First-principles data

Ti₃SiO₈ (P2/m, No. 10), (001)-plane biaxial strain: -3.6%
functional: GW (G0W0 from PBE)
calculated minimum direct energy gap: 3.389 eV

ordered W₀.₅Mo₀.₅O₂ (P6̄m2, No. 187), uniaxial strain ∥ [11̄00]: +1%
functional: GW (G0W0 from PBEsol)
calculated minimum direct energy gap: 1.999 eV

2H-WSe₂
functional: PBE+D3(BJ)
calculated minimum direct energy gap: 1.561 eV
measured: smallest direct gap 1.78 eV (2H, single crystal, 117 K, A exciton series limit, n = 2 to 5, thickness above 200 nm, exciton absorption series)

Y₂Ti₂O₅S₂ (I4/mmm, No. 139), at 4 GPa
functional: GGA-PBEsol
calculated minimum direct energy gap: 0.667 eV
measured: Y2Ti2O5S2 (I4/mmm) at ambient pressure: band gap 1.9 eV

Ga4SbAs2P (P-42m)
functional: HSE06@PBE
calculated minimum direct energy gap: 0.815 eV

MoSi2-type OsAl₂
functional: GGA-PBEsol
calculated minimum direct energy gap: 1.226 eV

InGa₃Se₃S (P3m1, No. 156), (0001)-plane biaxial strain: -1%
functional: GGA-PBEsol
calculated minimum direct energy gap: 0.833 eV

InAl2As3 (C222)
functional: r²SCAN
calculated minimum direct energy gap: 1.668 eV

α-SnO (P4/nmm), +1.6% biaxial strain in the (001) plane, other dimensions held
functional: PBE+D3(BJ)
calculated minimum direct energy gap: 1.903 eV
measured: unstrained SnO (P4/nmm): smallest direct gap 2.27 eV

cubic SrHfO3 (Pm-3m)
functional: GW (G0W0 from PBE)
calculated minimum direct energy gap: 5.874 eV
measured: SrHfO3 (Pnma): band gap 6.1 eV (film, spectroscopic ellipsometry)

Ba₃Zr₂SnO₉ (P4/mmm, No. 123), at 3 GPa
functional: r²SCAN
calculated minimum direct energy gap: 3.803 eV

ordered Ge₀.₅Si₀.₅O₂ (C2, No. 5)
functional: HSE06@PBE
calculated minimum direct energy gap: 6.228 eV

Zn5S2Se3 (I-4m2), +1% biaxial strain in the (100) plane
functional: GGA-PBE
calculated minimum direct energy gap: 1.284 eV
measured: ZnS0.4Se0.6 (alloy, F-43m): band gap 2.83 eV (film, optical transmittance)

ScCu2GaO4 (P-3m1), on the lattice of ScCu2InO4
functional: GGA-PBEsol
calculated minimum direct energy gap: 0.873 eV

Cd₄S₂SeTe (Cm, No. 8), -3% equibiaxial strain in (001), other strain components zero
functional: HSE06@PBE
calculated minimum direct energy gap: 1.239 eV

Nb2O5 (P21/m), +1.2% uniaxial strain along [100]
functional: optB88-vdW
calculated minimum direct energy gap: 2.856 eV
measured: unstrained Nb2O5 (orthorhombic, Pbam): band gap 3.5 eV

ordered CdS₀.₅Se₀.₅ (P6₃mc, No. 186), keeping the Hg₂SSe lattice
functional: PBEsol0
calculated minimum direct energy gap: 1.974 eV

BaSrZr₂O₆ (P4/mmm, No. 123), sheared by +3.6% between the [100] and [001] axes
functional: HSE06@PBE
calculated minimum direct energy gap: 5.026 eV

BaPbZr₂O₆ (Pmm2, No. 25), sheared by +2.25% between the [001] and [100] axes
functional: RPBE
calculated minimum direct energy gap: 3.620 eV

wurtzite AlN, keeping the GaN lattice
functional: HSEsol
calculated minimum direct energy gap: 4.807 eV
measured: unstrained AlN (P63mc): band gap 5.9 eV

AlB₇N₈ (P6̄m2, No. 187)
functional: PBE+D3
calculated minimum direct energy gap: 2.740 eV

SnGeSiN₄ (Cm, No. 8), +1% equibiaxial strain in (001), other strain components zero
functional: GGA-PBEsol
calculated minimum direct energy gap: 1.008 eV

Tl₃NbSe₄ (I4̄3m, No. 217), (110)-plane biaxial strain: -2%
functional: GGA-PBE
calculated minimum direct energy gap: 1.959 eV

SnGeSi14 (P-42m)
functional: GGA-PBEsol
calculated minimum direct energy gap: 0.203 eV

Pb2HfTiO6 (R3m), +1.5% biaxial strain in the (11-20) plane
functional: GGA-PBE
calculated minimum direct energy gap: 2.752 eV

ZrGeO₄ (Cmmm, No. 65)
functional: PBEsol0
calculated minimum direct energy gap: 3.746 eV

CuAu-ordered Al₀.₅Ga₀.₅N
functional: HSE06@PBE
calculated minimum direct energy gap: 4.176 eV

Ge₅Si (P3m1, No. 156), at 1 GPa
functional: GGA-PBE
remark: doubtful: the gap is so narrow that the bands may be crossed or inverted
calculated minimum direct energy gap: 0.124 eV

CdZnSn₂O₆ (R3, No. 146), (101̄0)-plane biaxial strain: +0.75%
functional: PBE0@PBE
calculated minimum direct energy gap: 3.828 eV

AgCuO (Cmme, No. 67), uniaxial strain ∥ [001]: +1%
functional: GGA-PBEsol
calculated minimum direct energy gap: 0.283 eV

zinc-blende Si₀.₅Ge₀.₅ (F4̄3m, No. 216), sheared by +5.4% between the [110] and [001] axes
functional: TPSS
calculated minimum direct energy gap: 1.146 eV

ordered Ga₀.₅Al₀.₅As (P3m1, No. 156)
functional: HSE06@PBE
calculated minimum direct energy gap: 1.595 eV